Calculated properties

crystal & symmetry & system & expt. & method & remark & result \\
\hline
Zn₂SeO & P4̄m2 & - & - & MVS & - & electron effective mass 0.18 m_e \\
Cd2Hg2STe3 & R3m & - & - & Stillinger-Weber (force field) & - & elastic constant C44 17.14 GPa; Poisson's ratio (Hill average) 0.322; longitudinal speed of sound in a polycrystal 3.252 km/s; transverse speed of sound in a polycrystal 1.667 km/s; elastic Debye temperature 176.2 K \\
C6H9N3S2 & P21 & -1.5% biaxial strain in the (001) plane & - & HSE06+D3(BJ) & doubtful: the cell isn't fully relaxed & calculated smallest direct gap 2.708 eV; hole mass (harmonic mean over directions) 2.219 m_e; energy relative to the unstrained cell 0.268 meV/atom; mean in-plane stress, positive in tension -0.247 GPa \\
LaGeBi₂ & P4/mmm & - & - & PET-OMat-S (machine-learned potential) & - & elastic constant C44 21.49 GPa; Poisson's ratio (Hill average) 0.348; longitudinal speed of sound in a polycrystal 3.035 km/s; transverse speed of sound in a polycrystal 1.466 km/s; elastic Debye temperature 160.3 K \\
Co4CP & Fddd & - & - & PET-OMat-S (machine-learned potential) & - & volume 10.3 Å³/atom \\
Ti₂Co₄GaAl & P4/mmm & ordered P4/mmm structure with 33% unlike-atom pairs & - & PBEsol & - & volume 12.0 Å³/atom \\
Ti₃In & I4/mmm & - & - & LAK & doubtful: it includes the strain energy of another functional's geometry & formation energy -0.11 eV/atom \\
LaZrSbO6 & P312 & - & - & SevenNet-l3i5 (machine-learned potential) & - & lowest optical phonon at the zone centre (negative if imaginary) 90.01 cm⁻¹ \\
Mg4Pb3S6Se & R3m & - & - & PBEsol & - & calculated smallest direct gap 1.230 eV \\
VNbMoMn & P4₂/mmc & - & - & PBEsol & - & volume 14.0 Å³/atom \\
Fe₅CoNi₂ & I4/mmm & - & - & MEAM (force field) & - & bulk modulus 187 GPa \\
CaAs & P6₃/mmc & initially NiAs-type & CaAs (P-62m): volume = 26.39 Å³/atom (diffraction) & MS-PBEl & - & volume 27.2 Å³/atom \\
In₂Al₄As₅Sb & P3m1 & - & - & PBEsol & - & formation energy -0.27 eV/atom \\
ScHfIn & P4/nmm & - & - & r2SCAN & - & formation energy -0.28 eV/atom \\
Ta2TiMoSi4 & Pmm2 & +0.5% uniaxial strain along [010] & - & HSE06 & - & calculated band gap 0.00 eV \\
Au8Ba2Bi3P & Pm & - & - & PBEsol & - & volume 24.0 Å³/atom \\
CrMoP₂ & P6̄m2 & ordered P6̄m2 structure with 12% unlike-atom pairs & - & OFR2 & - & density of states within about 0.4 eV of the Fermi level 0.535 states/eV per atom \\
C₅H₈S₃ & C2/c & - & - & LDA & - & electron effective mass 2.28 m_e \\
SrZrTi₂O₇ & C2 & keeping the CaZrTi₂O₇ lattice & - & r2SCAN & doubtful & electron effective mass 2.39 m_e \\
Cu₂ZnI₄ & Fmm2 & - & - & r2SCAN & - & density 5.300 g/cm³; mean distance to the nearest neighbour 2.615 Å; lattice constant a 8.583 Å; lattice constant b 8.585 Å; lattice constant c 11.91 Å; mean distance from the Zn site to its 4 nearest neighbours 2.632 Å \\
ordered In₀.₅Al₀.₅Te & I4̄2d & - & - & r2SCAN & - & volume 34.2 Å³/atom \\
Ir₃Ag₂Cu₂ & I4mm & - & - & LDA & doubtful: it includes the strain energy of another functional's geometry & formation energy 0.22 eV/atom \\
C₄H₈I₄Sn & P4̄2₁c & 1.5 GPa & C4H8I4Sn (P-421c) at ambient pressure: volume = 19.25 Å³/atom (298 K, diffraction) & LDA & - & volume 15.6 Å³/atom \\
Ta₃Pd & Cmmm & 8 GPa & - & TPSS & - & volume 16.5 Å³/atom \\